Compound & Space group & Case & Theory & Remark & Calculated band gap Eg [eV] & measured \\
\hline
rutile SnO2 & P42/mnm & (001) surface, 6.5 Å film & r2SCAN & - & 1.14 & SnO2 (P42/mnm): band gap = 3.6 eV (n-type) \\
B2 YZn & - & - & LDA & - & 0.00 & band gap = 0 eV (a metal, no gap) \\
TiAu2 & I4/mmm & - & WC & - & 0.00 & - \\
AlIn2Ga3As6 & P31m & - & HSE06 & - & 0.90 & - \\
Ta2W(100) & Fmmm & 8.1 Å film & PBE & - & 0.00 & - \\
Ge2N2O(010) & Cmc21 & 8.8 Å film & HSE06@PBE & - & 2.90 & - \\
Ir3RuSe8 & R-3 & - & SCAN & - & 0.00 & - \\
PtZnAl4 & I422 & (100) surface, 12.3 Å film & PBE & - & 0.00 & - \\
MnNi3 & - & film, in (111) orientation,, about 8 Å thick, with Co for the outermost Ni & PBE & - & 0.00 & - \\
ScAlN2 & P4/mmm & (110) surface, 6.4 Å film & HSE06 & - & 2.38 & - \\
ordered Mg0.5Zn0.5GeTe3 & Pm & - & HSE06 & doubtful: the step to a band edge, which was taken from another method's bands, may not hold here & 0.53 & - \\
LuGaO3 & C2/m & - & HSE06 & - & 4.70 & - \\
BaZrPI(11-20) & R3m & 4.1 Å film & PBE & - & 0.00 & - \\
α-NaFeO2-type potassium bismuth disulfide(10-10) & - & 7.2 Å film & PBEsol & - & 0.16 & bulk KBiS2 (R-3m): band gap = 1.55 eV (powder, diffuse reflectance) \\
strontium monotelluride & - & film, in (110) orientation,, about 9 Å thick, with Zn for the outermost Sr & PBE & - & 0.20 & - \\
orthorhombic ZnSiN2 & Pna21 & (010) surface, 15.6 Å film & PBEsol & - & 2.63 & - \\
ordered HfS0.5Se1.5 & Pm & 2D form, 1 layer & HSE06@PBE & - & 1.47 & bulk HfS0.5Se1.5 (alloy, P-3m1): band gap = 1.35 eV (300 K, optical absorption edge) \\
NaLiTa2O6 & R3 & - & HSE06 & - & 6.19 & - \\
Ti3NbCN3(11-20) & R3m & 7.6 Å film & r2SCAN & - & 0.00 & - \\
Mg2Cd4Te5S & Cm & - & PBE0@PBE & - & 2.46 & - \\
WMoSi2 & P-3m1 & (10-10) surface, 8.1 Å film & r²SCAN+rVV10 & - & 0.00 & - \\
SnBiSbTe4 & P2 & - & PBE & doubtful: the gap is so narrow that the bands may be crossed or inverted & 0.02 & - \\
Ni2MgSn & Fm-3m & - & PBE+rVV10L & - & 0.00 & - \\
NbMoSe3S & P3m1 & - & PBE+D3(BJ) & - & 0.00 & - \\